First-principles data

Within DFT-LDA, ScNi3 (space group Pm-3m) (on the lattice of ScPt3) is found to have a net spin moment of 0.1 μ_B/atom. Within PBE+U, Rb4CdMn3F12 (space group Cmmm) is found to have a net spin moment of 0.2 μ_B/atom. D03 Fe3Al (on the lattice of Fe3Ga) was studied in GGA-PBEsol, where its net spin moment equals 1.5 μ_B/atom. In experiments on unstrained Fe3Al (Fm-3m), the saturation moment per atom is 1.3 μB. KNaNiF4 (space group Fmm2) (at 5 GPa) was studied in DFT-LDA, where its net spin moment equals 0.0 μ_B/atom. Within GGA-PBE, CdMnSe2 (space group R3m) (remark: not the ground state) is found to have a net spin moment of 1.2 μ_B/atom. Within DFT-LDA, MnCoNiGe (space group F-43m) is found to have a net spin moment of 1.1 μ_B/atom. In the lab, MnCoNiGe (alloy, Fm-3m) shows a saturation moment per atom of 1.025 μB (5 K, magnetisation isotherm to 50 kOe). CrVO4-type FeVO4 was studied in RPBE (remark: not the ground state), where its net spin moment equals 0.8 μ_B/atom. Within PBE+U, Ca4Ni2O7 (space group Cmce) is found to have a net spin moment of 0.2 μ_B/atom. MnFePtNi (space group Pmmm) (+0.5% biaxial strain in the (001) plane) was studied in GGA-PBE, where its net spin moment equals 1.8 μ_B/atom. Within GGA-PBEsol, a 2D sheet of VSnSe4 (-1% uniaxial strain along a shortest lattice vector) is found to have a net spin moment of 0.0 μ_B/atom. KNaMn2F6 (space group P21/m) was studied in PBE+U, where its net spin moment equals 0.0 μ_B/atom. Within DFT-LDA, AlVAs2I2 (space group Amm2) (-1.5% uniaxial strain along [100]) is found to have a net spin moment of 0.0 μ_B/atom. Within HSE, Ba2Mn3As2O2 (space group I-4m2) is found to have a net spin moment of 0.5 μ_B/atom. Ti3MoRuCo (space group P4mm) (+1% biaxial strain in the (001) plane, other dimensions held) was studied in GGA-PBE, where its net spin moment equals 0.1 μ_B/atom. Sc2V2GeSi (space group P4mm) (+2% uniaxial strain along [100]) was studied in WC, where its net spin moment equals 0.1 μ_B/atom. Within PBE+U, γ-HMnO2 (space group P21/c) (at 8 GPa) is found to have a net spin moment of 0.0 μ_B/atom. Ni11Zn2O13 (space group Immm) was studied in PBE+U, where its net spin moment equals 0.1 μ_B/atom. rutile FeF2 (space group P42/mnm) (+2% uniaxial strain along [100]) was studied in MS2, where its net spin moment equals 0.0 μ_B/atom. In experiments on FeF2 (amorphous), the saturation moment per atom is 1.3 μB (film, approximate; saturated at high field, below 21 K, magnetization). Fe3AlO6 (space group R3) (+1.6% uniaxial strain along [0001]) was studied in GGA-PBE, where its net spin moment equals 0.5 μ_B/atom. Within GGA-PBE, TaCo (space group Pm-3m) (remark: not the ground state) is found to have a net spin moment of 0.9 μ_B/atom. Within GGA-PBEsol, ThFe2 (space group Fd-3m) (at 6 GPa) is found to have a net spin moment of 0.9 μ_B/atom. Within GGA-PBEsol, VGeO4 (space group Cmmm) is found to have a net spin moment of 0.2 μ_B/atom. Within GGA-PBE, Ti2RuAlO6 (space group C2/m) (at 12 GPa) is found to have a net spin moment of 0.2 μ_B/atom. V3Ga2C (space group P4132) was studied in GGA-PBE, where its net spin moment equals 0.0 μ_B/atom.